First-principles data

MS0 predicts that CuMo₈ (I4/mmm, #139) (+1% uniaxial strain along [110]) has a calculated electronic band gap of 0.0 eV.

HISS predicts that Sr₂ZrSnO₆ (Fm-3m, #225) has a calculated electronic band gap of 6.9 eV.

hybrid DFT (HSE06) gives stannite Cu₂HgSnSe₄ (+1.2% biaxial strain in the (001) plane) a calculated electronic band gap of 0.3 eV. Experimentally, unstrained Cu2HgSnSe4 (tetragonal, I-42m) has a band gap of 0.17 eV.

GLLB-SC predicts that SnGe₃O₈ (C2/m, #12) (-1% uniaxial strain along [100]) has a calculated electronic band gap of 3.3 eV.

vdW-DF3-opt2 gives half-Heusler ZrPtPb a calculated electronic band gap of 0.8 eV.

PBEsol+D3 gives C₇H₅Br₂NO₂ (P-1, #2) a calculated electronic band gap of 2.7 eV.

DFT (PBEsol) predicts that scheelite LuVO₄ (+1% uniaxial strain along [110]) has a calculated electronic band gap of 2.4 eV. When unstrained LuVO4 (I41/amd) is measured, the band gap is 3.87 eV (luminescence excitation spectra).

hybrid DFT (HSE06) predicts that Ga₃B₃As₄Sb₂ (P3m1, #156) (-2.4% biaxial strain in the (0001) plane) has a calculated electronic band gap of 0.0 eV.